Simulation summary

Within PBE+D3, monoclinic ZrO2 [P21/c] is found to have a calculated E_gap of 3.64 eV. Experimentally, it has a band gap of 5.5 eV.
Within PBE0, CsGeB3O7 [Pna2_1, No. 33] is found to have a mean atomic volume of 14.2 Å3/atom. When CsGeB3O7 (Pna21) is measured, the volume is 13.69 Å³/atom (293 K, diffraction).
orthorhombic Ni2Si was studied in B3LYP, where its formation energy from the elements equals -0.44 eV per atom. Experiment gives it a formation enthalpy of -33.6 kcal/mol (298 K).
Mn3Ta2O8 [I4_1/a, No. 88] (geometry: r2SCAN+U) was studied in r²SCAN+U with independent particles and HSE06's gap, where absorption reaches 1 per μm, where its calculated optical (excitonic) gap equals 3.88 eV.
CoSb2O6 [P42/mnm] was studied in vdW-DF-cx, where its spin magnetic moment μS on the cobalt atom equals 2.47 μ_B. When it is measured, the ordered moment is 3.3 μB (powder, for Co, neutron diffraction).
tetragonal AgInS2 was studied in r²SCAN0, where its calculated minimum direct band gap equals 2.48 eV. Experimentally, it has a band gap of 1.87 eV (chalcopyrite, 300 K).
Mn2Mo3O8 [P6_3mc, No. 186] was studied in PBE+D3 (remark: D3 may have made this false), where its cell parameter a equals 5.791 Å and its length of lattice vector c equals 10.136 Å. As measured, Mn2Mo3O8 (P63mc) has a = 5.8, c = 10.242 Å (single crystal, single-crystal X-ray diffraction).
LiClO4 [Pnma, No. 62] was studied in rev-vdW-DF2, where its cell parameter a equals 8.695 Å, its lattice parameter b equals 6.792 Å and its length of lattice vector c equals 4.841 Å. Experiment gives LiClO4 (Pnma) a = 8.657, b = 6.913, c = 4.832 Å (diffraction, on the paper's own axes).
β-Ag2MoO4 was studied in r2SCAN meta-GGA, where its cell parameter a equals 9.298 Å. Experiment gives Ag2MoO4 (Fd-3m) a = 9.318 Å (298 K, diffraction).
Within DFT (PBE), Rb2Zn3(SeO3)4 [P2_1/c, No. 14] is found to have a mean atomic volume of 19.0 Å3/atom. When it is measured, the volume is 17.32 Å³/atom (293 K, diffraction).
Within PET-MAD (a learned potential that was trained on r²SCAN), at its own relaxed structure and not DFT's, rock-salt NbC is found to have a mean atomic volume of 11.4 Å3/atom. As measured, it has a volume of 11.16 Å³/atom (diffraction).
Within HSE06 hybrid DFT, CaC2 [I4/mmm, No. 139] is found to have a calculated minimum direct band gap of 3.78 eV.